| formula | space group | system | theory | result | expt. |
|---|---|---|---|---|---|
| trigonal Pb3P2Se6 | P-3, No. 147 | +2% [1-100] uniaxial strain | SCAN0 | computed lowest direct bandgap 2.636 eV | - |
| beta-SnS | - | - | r²SCAN+rVV10 | computed lowest direct bandgap 0.913 eV | SnS (alpha-SnS, orthorhombic Pnma): smallest direct gap = 1.3 eV (single crystal, 300 K, spectroscopic ellipsometry) |
| W2SSe3 | Pmm2 | - | HSEsol | computed lowest direct bandgap 1.468 eV | - |
| rhombohedral SrGeF | R-3m, No. 166 | +6.75% [1-100]/[11-20] shear strain | DFT-HSE06 | computed lowest direct bandgap 0.972 eV; energy difference ΔE with respect to the unstrained lattice 11.16 meV per atom; shear stress τ 2.499 GPa | - |